optPBE-vdW predicts that ErTiGe(001) surface [P4/nmm, no. 129] (thickness t = 7.6 Å) has a magnetic moment of 0.69 μB/atom.
vdW-DF-cx gives Heusler Co2MnGa a magnetic moment of 1.02 μB/atom. Experiment gives it a saturation moment per atom of 1.012 μB (L21 full Heusler (Cu2MnAl type), magnetometry).
r2SCAN+SOC predicts that the (100) surface of CoSn4 [P4/nbm] (6.2 Å film) has a magnetic moment of 0.18 μB/atom.
r2SCAN predicts that a slab model of the (001) surface of RuIr3Co (slab thickness of about 10 Å, surface indexed in the ordered cell) (remark: doubtful) has a magnetic moment of 0.30 μB/atom.
HSEsol gives MnFe4 [Fmmm, no. 69] a magnetic moment of 2.47 μB/atom.
LDA+U gives LiCrSe2(11-20) surface [P-3m1, no. 164] (thickness t = 10.9 Å) a magnetic moment of 0.75 μB/atom.
PBEsol gives a slab model of the (0001) surface of CrPd3Cu3 (thickness: approx. 11 Å, indexing: ordered cell, substitution: Mn for outermost Cr) a magnetic moment of 0.60 μB/atom.
PBEsol predicts that NbV2Ga2(001) surface [C2/m, no. 12] (thickness t = 9.7 Å) has a magnetic moment of 0.23 μB/atom.